PBEsol predicts that Co3 Mo1 Nb2 [R$\bar{3}$m] has a calculated E$_{g}$ of 0.00 eV. HSE06+D3(BJ) gives B4NP2As [Pmm2] (at 2 GPa) a calculated E$_{g}$ of 0.00 eV. PBEsol gives Cs2 Hg1 Se2 [C2/m] a V/N of 42.1 Å^3/atom. Experiment gives Cs2 Hg1 Se2 (Pbam) a volume of 39.83 Å³/atom (100 K, diffraction). PBEsol+SOC gives Al1 Ni2 Ta1 [P4/mmm] a density of states within about 0.2 eV of the Fermi energy of 0.661 states/eV per atom. HSE06 predicts that Al1 Mo3 Nb3 Zr1 [R3] (remark: doubtful: it includes the strain energy of another functional's geometry) has an E$_{f}$ of -0.06 eV per atom. rVV10 gives C$_{10}$H$_{6}$Se$_{2}$ [P$\bar{1}$] (under biaxial strain of +2% in the (001) plane) an energy relative to the unstrained structure of 0.693 meV per atom and an average in-plane stress (σ$_{xx}$ + σ$_{yy}$)/2 (tensile > 0) of 0.462 GPa. r²SCAN+SOC predicts that Br1 Te1 [P$\bar{1}$] has a calculated E$_{g}$ of 0.90 eV. PBEsol predicts that Mo3 Nb4 V2 [P$\bar{3}$m1] (under biaxial strain of -1% in the (0001) plane) has a density of states within about 0.2 eV of the Fermi energy of 0.997 states/eV per atom and an average in-plane stress (σ$_{xx}$ + σ$_{yy}$)/2 (tensile > 0) of -1.982 GPa. PBEsol gives Au5 Cu3 [I4mm] a V/N of 15.0 Å^3/atom. MEAM (force field) predicts that Cu6 Ni1 [C2/m] (under uniaxial strain of -0.75% in the [010] direction) has an energy relative to the unstrained structure of 0.335 meV per atom and a uniaxial tensile stress (negative in compression) of -1.250 GPa. HSE06 predicts that Lu3 O1 Ti1 [Pm$\bar{3}$m] has a density of states within about 0.4 eV of the Fermi energy of 0.562 states/eV per atom, a spin polarization around the Fermi energy of -34.32 % and a highest spin moment of any atom of 1.872 Bohr magnetons. LDA gives Au1 In2 [Fm$\bar{3}$m] (under biaxial strain of -1.5% in the (110) plane) (remark: doubtful) an energy relative to the unstrained structure of 1.923 meV per atom. MACE-MPA-0 (machine-learned potential) gives VNi6Si [P4/mmm] (-0.8% uniaxial strain along [100]) an energy relative to the unstrained structure of 0.484 meV per atom and a uniaxial tensile stress (negative in compression) of -1.761 GPa. HSE06 gives zinc molybdate [Cmcm] a calculated E$_{g}$ of 5.16 eV. In experiments on ZnMoO4 (P2/c), the optical gap is 3.17 eV (at an unstated temperature, by optical absorption, on a powder of microcrystals). PBEsol predicts that Hf2V3Mo2 [R-3m] (remark: without LO-TO splitting) has a highest phonon wavenumber at q = 0 (without LO–TO splitting) of 225 1/cm. PBEsol predicts that chalcopyrite magnesium silicon phosphide (+1% [100] uniaxial strain, lateral dimensions fixed) has a hole effective mass (harmonic mean over directions) of 0.337 m₀, a median of the optical transition energies of 4.349 eV, an energy relative to the unstrained structure of 0.764 meV per atom and a uniaxial tensile stress (negative in compression) of 1.226 GPa. HSE06 predicts that Cd5 Hg1 S5 Te1 [P3m1] has an E$_{f}$ of -0.60 eV per atom. SevenNet-l3i5 (machine-learned potential) predicts that Ga1 Pb1 Si1 Y1 [P4/mmm] has a minimum optical phonon frequency ω$_{min}$ at the Γ point (imaginary modes negative) of 30.31 1/cm. r²SCAN predicts that SrCaPd2In4Si2 [C2] has an average first-shell bond length around the In site of 2.762 angstrom. r²SCAN predicts that SrCo4P3 [P4/mmm] (on the lattice of SrRh4P3) has a mean NN distance of 2.403 angstrom and an average of the 4 shortest interatomic distances from the Co site of 2.296 angstrom. HSE06 predicts that Cu1 Np1 O1 P1 [P4/nmm] (under uniaxial strain of +1.6% in the [001] direction) has a highest spin moment of any atom of 3.073 Bohr magnetons. HSE06+D3 predicts that xenon tetrafluoride [I4/m] (at 2 GPa) has a unit cell dimension a of 5.410 angstrom, a lattice parameter c of 5.129 angstrom, a density ρ of 4.586 g cm⁻³, a mean NN distance of 1.947 angstrom, a shortest center-to-vertex distance in the F coordination polyhedron of 1.947 angstrom and a maximum distance from F to its first-shell neighbors of 1.947 angstrom. Measurements on XeF4 (monoclinic, P21/c) at ambient pressure find a density of 4.04 g/cm³ (X-ray diffraction). LDA gives 1T-tungsten diselenide [P$\bar{3}$m1] a calculated E$_{g}$ of 0.00 eV. In the lab, WSe2 (2H) shows a band gap of 1.2 eV (indirect, bulk, approximate). MACE-MPA-0 (machine-learned potential) gives Cd4 Mg1 S4 Te1 [I$\bar{4}$m2] a V/N of 27.5 Å^3/atom.